Computed values

When a neutral Sb vacancy (VSb) (site 2 of 3) in rhombohedral BiSb7 (R3m, no. 160) (32-atom supercell, Sb-rich conditions) is calculated with GGA-PBE (remark: doubtful), the defect formation enthalpy ΔHf is 1.59 eV.
We ran GGA-PBE on fcc metallic lead (remark: doubtful) and found that its density of states within about 0.4 eV of the Fermi energy is 0.506 states/eV per atom.
We ran PET-OMAD-S (machine-learned potential) on tetragonal Li3Cl2I (I4/mmm, no. 139) and found that its ΔHf is -1.64 eV per atom.
When orthorhombic CoRh2CuAl8 (Cmmm, no. 65) is calculated with GGA-PBE, the atomic volume is 16.4 Å³ per atom.
We ran GGA-PBE on the (100) surface of ZrNiSi2 (Pmn21) (7.7 Å film) (remark: doubtful: it includes the strain energy of another functional's geometry) and found that its surface energy γ is 1.30 J m⁻².
We ran DFT-LDA on monoclinic lanthanum tantalate (C2/c, no. 15) (remark: doubtful: it includes the strain energy of another functional's geometry) and found that its ΔHf is -3.62 eV per atom.
When a (110) slab of tetragonal ordered Cs0.5Rb0.5Cl (P4/mmm, no. 123) (13.5 Å thick film) is calculated with GGA-PBEsol, the calculated E_gap is 4.61 eV.
When the neutral Li interstitial (Li(i)) in antiperovskite Na3OCl (35-atom simulation cell, with respect to the elemental phases) is calculated with GGA-PBE (remark: doubtful: it includes the strain energy of another functional's geometry), the defect formation enthalpy ΔHf is 1.93 eV.
When a (10-10) slab of hexagonal WCu5 (P6322, no. 182) (7.7 Å thick film) is calculated with GGA-PBEsol, the surface energy γ is 2.35 J m⁻².
When a (11-20) slab of rhombohedral PtHg2GaPb2 (R-3m, no. 166) (7.1 Å thick film) is calculated with r²SCAN, the work function is 4.07 eV.
We ran LAK on an ultrathin sheet of monoclinic ordered GeS0.5Se0.5 (P21/m, no. 11) (1 ML) and found that its IP is 4.69 eV. Measurements on GeS0.5Se0.5 (alloy, Pnma) find an ionisation energy of 5.6 eV (XPS).
When a neutral Ge vacancy (VGe) (next to 4 Si) in trigonal SnSi2Ge3 (P3m1, no. 156) (24-atom simulation cell, with respect to the elemental phases) is calculated with WC (remark: doubtful: it includes the strain energy of another functional's geometry), the defect formation enthalpy ΔHf is 2.54 eV.
We ran BLYP on a neutral As-on-Sc antisite (site 2 of 2) in Sc2AsPO8 (I-4m2) (36-atom cell) and found that its calculated widest band gap in the vicinity of the Fermi level is 3.237 eV and its calculated ε(lowest unoccupied) − ε(highest occupied) is 3.237 eV.
When hexagonal boron nitride (P-6m2, no. 187) is calculated with rev-vdW-DF2 (remark: doubtful), the harmonic mean of the directional hole effective masses is 0.920 m_0.
When an ultrathin sheet of tetragonal SnPbO2 (P4/nmm, no. 129) (3-layer) is calculated with HSE06@PBE (remark: doubtful), the electron affinity is 2.33 eV.
We ran GGA-PBEsol on a (11-20) slab of trigonal In2AlSb2As (P3m1, no. 156) (4.4 Å thick film) and found that its ⟨dNN⟩ is 2.603 Å, its separation of the film's two opposite outermost atomic planes is 3.104 Å and its minimum distance between any two atoms is 2.435 Å.
We ran rVV10 on a thin (010)-oriented layer of Fe3Co (approximately 8 Å thick, {110} in cubic notation, with palladium replacing the outermost cobalt) and found that its work function is 5.12 eV.
When Se incorporated on the Br sublattice (SeBr) in a sheet of LiO4Br (1 in every 4 substituted) is calculated with GGA-PBEsol, the a is 4.419 Å, the vertical height h between the lowest and highest atoms is 1.905 Å, the mean dopant–neighbour distance over the 4 closest atoms is 1.664 Å and the per-atom area change ΔA/A0 is 0.507 %.
We ran GGA-PBEsol on a (110) slab of CsCl-type RhIn (Pm-3m, no. 221) (9.0 Å thick film) and found that its ⟨dNN⟩ is 2.712 Å, its separation of the film's two opposite outermost atomic planes is 7.101 Å and its minimum distance between any two atoms is 2.663 Å.
We ran SevenNet-l3i5 (machine-learned potential) on orthorhombic TiCoNi2Al2 (Amm2, no. 38) (remark: doubtful: it relaxed to a cell whose proportions differ from the given one's by over 8%) and found that its ΔHf is -0.61 eV per atom.
We ran GGA-PBEsol on La incorporated on the Hf sublattice (LaHf) in t-hafnium dioxide (biaxial ε∥ = +0.5% on (001), doping level 1/8) and found that its substitution energy is 3.29 eV.
We ran HSEsol on H2CoO2 (C2/m) and found that its calculated ε(lowest unoccupied) − ε(highest occupied) is 3.629 eV and its maximum site-projected spin moment is 2.644 μ_B.
We ran r²SCAN on the (110) surface of RuRhAgAl (F-43m) (4.4 Å film) (remark: doubtful: it includes the strain energy of another functional's geometry) and found that its surface energy γ is 1.68 J m⁻².
When cubic CsKBi2O6 (Fm-3m, no. 225) is calculated with GGA-PBEsol, the atomic volume is 15.6 Å³ per atom.
When Ta5VN6 (P-6) is calculated with SCAN, the density of states within about 0.4 eV of the Fermi energy is 0.155 states/eV per atom.
We ran DFT-LDA on a (001) slab of B1 scandium mononitride (4.5 Å thick film) and found that its electron affinity is 3.31 eV.
When a (100) slab of orthorhombic nickel monosilicide (Pnma, no. 62) (7.8 Å thick film) is calculated with DFT-LDA (remark: doubtful: it includes the strain energy of another functional's geometry), the surface energy γ is 2.56 J m⁻².
We ran optB88-vdW on an ultrathin sheet of SnZrO4 and found that its effective mass of electrons is 0.35 m_0.
When trigonal Cd3HgZn2Se6 (P3m1, no. 156) is calculated with HSE06@PBE, the calculated ε(lowest unoccupied) − ε(highest occupied) is 0.913 eV.
We ran PBE+D3(BJ) on F substituting for S in a sheet of SnSSe (8.33% F) (remark: doubtful) and found that its work function is 5.19 eV.
When a neutral Na antisite on the Ga site (NaGa) in tetragonal NaGaSe2 (I4/mcm, no. 140) (supercell of 32 atoms) is calculated with r²SCAN, the mean radial shift ⟨Δr⟩ of the defect's first neighbours (negative if inward) is 0.296 Å and the largest host-atom relaxation distance is 0.320 Å.
We ran rev-vdW-DF2 on a sheet of PbO (Pmn21) (2 layers) and found that its cleavage energy is 0.29 J m⁻².